Calculated properties

As measured, SiO2 (P42/mnm) has an optical gap of 8.75 eV (single crystal, 290 K, optical absorption threshold). According to PBE, stishovite (silica) (space group P4_2/mnm, #136) has a theoretical maximum gap around the Fermi energy of 5.014 eV and a theoretical HOMO-LUMO gap of 5.014 eV.
At the LDA level, substitutional As on the Se site (site 1 of 5) in Hf3SSe5 (space group P3m1, #156) (1 in 20) (remark: doubtful) shows a total magnetization of the cell of 0.014 Bohr magnetons and a max. atomic spin moment ms of 0.004 Bohr magnetons.
According to PBE, a neutral Sb vacancy (next to 4 Al) in InAl2Sb3 (space group P3m1, #156) (24-atom cell) has an average outward breathing displacement of the defect's nearest neighbours of 0.207 Å and a maximum atomic displacement in the host lattice of 1.006 Å.
At the SevenNet-0 (machine-learned potential) level, Ag2SnTe3 (space group Imm2, #44) (remark: without LO-TO splitting) shows a highest phonon wavenumber at q = 0 (without LO–TO splitting) of 165 1/cm.
At the r2SCAN level, substitutional Hf on the Zr site in ZrCuSi2 (space group P4/nmm, #129) (25% Hf) shows an a-axis length of 3.681 Å, a lattice parameter c of 9.072 Å, a ⟨d⟩ from the doped site to its 12 NNs of 2.854 Å and a ΔV/V (per-atom volumes) of -0.662 %.
According to PBE, A15 Ta3Au (space group Pm-3n, #223) (remark: doubtful) has a density of states N(E) averaged over approximately EF ± 0.4 eV of 1.088 states/eV per atom.
According to PBEsol, magnesium antimonide (space group C2/m, #12) (under -2% of biaxial strain in the (10-10) plane) has an a-axis length of 8.042 Å, a b of 4.464 Å and a lattice parameter c of 7.041 Å.
At the PET-OMat-S (machine-learned potential) level, a neutral B vacancy (site 1 of 2) in BN (space group P-6m2) (48-atom cell, N-rich) (remark: doubtful: it includes the strain energy of another functional's geometry) shows a formation energy of 7.00 eV.
At the PBE level, a neutral P vacancy (site 8 of 10) in Al2In2GaP5 (space group Pm, #6) (40-atom cell) shows an average outward breathing displacement of the defect's nearest neighbours of -0.174 Å and a maximum atomic displacement in the host lattice of 0.538 Å.
At the MACE-MPA-0 (machine-learned potential) level, Fe4Ni3 (space group C2/m) shows a wavenumber of the lowest-lying optical phonon at the Brillouin zone centre (negative if imaginary) of 34.44 1/cm.
At the PBE level, Al4GaAs3Sb2 (space group R3m, #160) shows a density of 4.101 g/cm^3, a nearest-neighbor distance averaged over all atoms of 2.525 Å, an a-axis length of 4.195 Å, a lattice parameter c of 51.49 Å, an avg. distance from Ga to its 4 NNs of 2.535 Å and an avg. distance from Al to its 4 NNs of 2.582 Å.
Measurements on HgTe (F-43m) find an ionisation energy of 5.5 eV (photoelectric threshold). At the PBEsol level, the (10-10) facet of wurtzite mercury telluride (space group P6_3mc, #186) (12.0 Å film) shows a VBM depth below vacuum of 4.88 eV.
When bulk CuTaO3 (R-3c) is measured, the band gap is 2.23 eV (powder, diffuse reflectance). At the RPBE level, the (11-20) surface of CuTaO3 (space group R-3c) (7.8 Å film) shows a theoretical bandgap energy of 1.40 eV.
At the RPBE level, a (11-20)-oriented slab of Ga2AlP2Sb (about 8 Å thick (on the ordered crystal's own axes), with As for the outermost Sb) shows an E_vac − E_CBM of 4.06 eV.
At the PBEsol level, a neutral O vacancy (next to 3 Ga and 1 Mg) in inverse spinel magnesium gallate (space group Imma, #74) (28-atom cell) shows an average outward breathing displacement of the defect's nearest neighbours of -0.032 Å and a maximum atomic displacement in the host lattice of 0.257 Å.
According to r2SCAN, Ag2CuSn (space group P21/m) (under -1.2% of biaxial strain in the (001) plane (on the ordered crystal's own axes)) has a density of states N(E) averaged over approximately EF ± 0.4 eV of 0.248 states/eV per atom.
At the PBEsol level, AgInFe4O8 (space group I-4m2, #119) shows an a-axis length of 6.003 Å and a lattice parameter c of 8.875 Å.
As measured, HgSe (F-43m) has a band gap of 0.0 eV (zero-gap material). According to PBE0, zinc-blende HgSe (space group F-43m) has a theoretical bandgap energy of 0.00 eV.
According to LDA, a neutral Te-on-Pt antisite in PtMoSe3Te (space group P3m1) (24-atom cell, from the pure elements) (remark: doubtful: it includes the strain energy of another functional's geometry) has a formation energy of 0.35 eV.
According to RPBE, a neutral Li vacancy (site 1 of 2) in Li3PS2Se2 (space group C2) (32-atom cell) has a total magnetization of the cell of 0.999 Bohr magnetons and a max. atomic spin moment ms of 0.238 Bohr magnetons.
At the PBEsol level, substitutional Si on the Al site in InGaAl2N4 (space group P-42m, #111) (1 in 8) shows a substitutional energy of 1.55 eV.
At the PBEsol level, Co2Ni2Cu (space group Immm, #71) shows a ΔEf of 0.04 eV per atom.
In experiments on CsBr (CsCl structure, Pm-3m), the Debye temperature is 136.8 K (293 K, from elastic constants, Hill average of single-crystal constants). In experiments on CsBr (CsCl type, Pm-3m), the longitudinal speed of sound is 2.491 km/s (single crystal, 286 K, Hill average of single-crystal constants, ultrasonic pulse) and the transverse speed of sound is 1.408 km/s (single crystal, 298 K, Hill average of single-crystal constants, ultrasonic pulse). According to PBEsol, rock-salt CsBr (space group Fm-3m) has a longitudinal sound speed in the polycrystalline material of 2.310 km s⁻¹, a transverse elastic wave velocity in the polycrystal of 1.228 km s⁻¹ and a Debye temperature from elastic constants of 113.5 K.
According to PBEsol, HfZrTi2Si8 (space group Cm, #8) has an avg. distance from Zr to its 10 NNs of 2.769 Å and an avg. distance from Hf to its 10 NNs of 2.767 Å.
According to PBE, Li8Ag4BiSb3 (space group P-43m, #215) (remark: doubtful: it includes the strain energy of another functional's geometry) has a mixing energy relative to Li2AgBi and Li2AgSb in the F-43m structure of 1.277 meV per atom.
At the PBEsol level, the (11-20) facet of NbMoN2 (space group P6_3/mmc, #194) (7.2 Å film) shows a density of states N(E) averaged over approximately EF ± 0.2 eV of 0.607 states/eV per atom.
At the PBE level, FeNi3ZnAl3 (space group P4mm, #99) shows a bulk modulus K of 161 GPa.
According to PBE, substitutional Cu on the Fe site in FeCoPd2 (space group Pmmm, #47) (1 in 8) has an a-axis length of 2.696 Å, a b of 3.747 Å, a lattice parameter c of 5.397 Å, a ⟨d⟩ from the doped site to its 12 NNs of 2.699 Å and a ΔV/V (per-atom volumes) of -0.033 %.
According to PBEsol, m-lithium zirconate has an average volume per atom of 10.0 A^3/atom.
According to r2SCAN, a (110)-oriented slab of AgPb (about 13 Å thick) has a vacuum work function of 3.96 eV.
According to PBEsol, the (001) facet of TiSi2-type titanium digermanide (10.9 Å film) has a vacuum work function of 4.12 eV.
According to PBEsol, the (11-20) facet of SnSi5 (space group P3m1, #156) (4.0 Å film, hydrogen-capped) has a surface energy γ relative to the bulk crystal and gas-phase H2 of 0.144 J m-2.